DFT-PBEsol run on TaBiBa2O6 (space group P21/c) finished: calculated density = 8.206 g/cm3, mean nearest-neighbour distance = 2.182 Å, cell length a = 8.703 Å, b-axis length = 5.948 Å, length of lattice vector c = 5.946 Å, conventional-cell β = 90.20 °
DFT-PBE run on Pt2Mn3Fe5 (space group R-3m) finished: N(E) within ~0.2 eV of EF = 1.469 states/eV per atom, DOS spin polarization near EF = -0.70 %, largest single-site spin moment (m_max) = 2.767 μB
DFT (LDA) run on Al5ScN6 (space group R3), (11-20) biaxial strain, ε = +3% finished: computed band gap = 3.77 eV
PET-MAD-S 1.6 (machine-learned potential) run on TiZr2HfO8 (space group Cmmm), (001) biaxial strain, ε = -3% finished: mean atomic volume = 11.7 A^3/atom
MACE-MPA-0 (machine-learned potential) run on 4Hb-TaSe2 (remark: doubtful: it includes the strain energy of another functional's geometry) finished: formation enthalpy = -0.80 eV per atom
HSE06@PBE run on Be2RbBO3F2 (space group R32) finished: computed direct band gap = 7.929 eV [expt.: optical gap 7.75 eV (UV absorption edge)]
GFN1-xTB (tight binding) run on HfTiZr2S8 (space group C222), +3% biaxial strain in the (100) plane, other dimensions held (remark: doubtful) finished: electron effective mass m* = 5.22 mₑ
WC run on ZrHfSn2O6 (space group P4/mmm) (remark: doubtful: it includes the strain energy of another functional's geometry) finished: formation enthalpy = -2.40 eV per atom